Simulation summary

Q: What does SevenNet-l3i5 (machine-learned potential) give for CuGaAl (F-43m)?
A: The volume is 16.3 Å³/atom.

Q: What does RPBE give for SiGe (P63/mmc)?
A: The volume is 18.7 Å³/atom.

Q: What does HSE06@PBE give for MgCd3Te4 (Cm) (+2.4% biaxial strain in the (010) plane)?
A: The calculated smallest direct gap is 1.631 eV.

Task: estimate the DFT-PBEsol result for copper indium disulfide (P63/mmc) (remark: doubtful).
Answer: electron effective mass 0.33 m_e
Experimentally, CuInS2 (I-42d) has an electron mass of 0.16 m_e.

Q: What does DFT (r2SCAN) give for a 2D slab of Zr2S3Se (+0.8% biaxial strain in its plane)?
A: The energy relative to the unstrained cell is 1.687 meV/atom and the mean in-plane stress, positive in tension is 0.940 N/m.

Q: What does MS2 give for Y2ScAlO6 (P-6m2) (at 6 GPa)?
A: The volume is 12.2 Å³/atom.

Task: estimate the DFT-PBE result for a 2D slab of HfSn3Se6S2 (-1.5% biaxial strain in its plane) (remark: doubtful: the gap is so narrow that the bands may be inverted).
Answer: electron effective mass 0.37 m_e

Task: estimate the DFT-PBE result for rhombohedral perovskite potassium metaniobate (+1% uniaxial strain along [0001]).
Answer: volume 13.5 Å³/atom
Experimentally, unstrained KNbO3 (P4mm) has a volume of 12.98 Å³/atom (diffraction).

Q: What does MACE-MPA-0 (machine-learned potential) give for K2Ca2AsBi (P4mm)?
A: The bulk modulus is 23 GPa.

Q: What does PET-OMat-S (machine-learned potential) give for Be3MnAu3Hg (R3)?
A: The elastic constant C11 is 121.6 GPa, the elastic constant C12 is 126.5 GPa, the elastic constant C13 is 81.72 GPa, the elastic constant C33 is 166.3 GPa and the elastic constant C44 is 20.43 GPa.

Q: What does DFT (LDA) give for β-indium triiodide?
A: The volume is 38.5 Å³/atom.

Task: estimate the hybrid DFT (HSE06) result for Al2TeSe (P-6m2) (+4.5% shear strain between [11-20] and [0001]).
Answer: calculated smallest direct gap 2.014 eV

Q: What does DFT-PBE give for Zn2SSe (P3m1) (+2% biaxial strain in the (0001) plane)?
A: The hole mass (harmonic mean over directions) is 0.351 m_e.

Q: What does rev-vdW-DF2 give for WTaTe4 (P-6m2) (+3% biaxial strain in the (0001) plane, other dimensions held)?
A: The mean distance to the nearest neighbour is 2.793 Å, the shortest distance from W to its first shell of neighbours is 2.773 Å and the longest distance from W to its first shell of neighbours is 2.773 Å.

Q: What does PET-OMAD-S (machine-learned potential) give for ZrS2 (Fm-3m)?
A: The volume is 19.6 Å³/atom.

Task: estimate the DFT-PBE result for In2GaAlO6 (Cm) (-1.2% uniaxial strain along [100]).
Answer: calculated band gap 1.30 eV

Task: estimate the DFT-PBEsol result for NaH (Fm-3m) (-2.25% biaxial strain in the (001) plane).
Answer: lowest optical phonon at the zone centre (negative if imaginary) 460.8 cm⁻¹, mean electronic relative permittivity 3.264, long-wavelength refractive index (mean over directions) 1.807 and birefringence (extraordinary less ordinary index) 0.019
As measured, unstrained NaH (B1, Fm-3m) has a refractive index of 1.47 (at 589 nm).

Q: What does DFT-PBEsol give for Zn3STe2 (P3m1)?
A: The elastic Debye temperature is 248.5 K.

Task: estimate the DFT-PBE result for ZrTi3Si4 (Pm).
Answer: formation energy -0.79 eV/atom

Q: What does DFT (LDA) give for Ni2Al5 (R-3m) (+0.8% biaxial strain in the (0001) plane)?
A: The density of states within about 0.2 eV of the Fermi level is 0.386 states/eV per atom, the energy relative to the unstrained cell is 1.197 meV/atom and the mean in-plane stress, positive in tension is 1.730 GPa.

Q: What does r2SCAN+rVV10 give for WReO6 (P4/mmm)?
A: The density of states within about 0.2 eV of the Fermi level is 0.168 states/eV per atom.

Task: estimate the SevenNet-l3i5 (machine-learned potential) result for magnesium tin nitride (P3m1).
Answer: elastic constant C44 46.12 GPa, Poisson's ratio (Hill average) 0.290, longitudinal speed of sound in a polycrystal 5.978 km/s, transverse speed of sound in a polycrystal 3.253 km/s and elastic Debye temperature 443.0 K

Task: estimate the hybrid DFT (HSE06) result for a 2D slab of In2TeSe (+1% biaxial strain in its plane).
Answer: calculated band gap 2.01 eV

Q: What does SevenNet-l3i5 (machine-learned potential) give for GeSi3O8 (P2/m) (+1% biaxial strain in the (001) plane)?
A: The energy relative to the unstrained cell is 2.606 meV/atom and the mean in-plane stress, positive in tension is 4.974 GPa.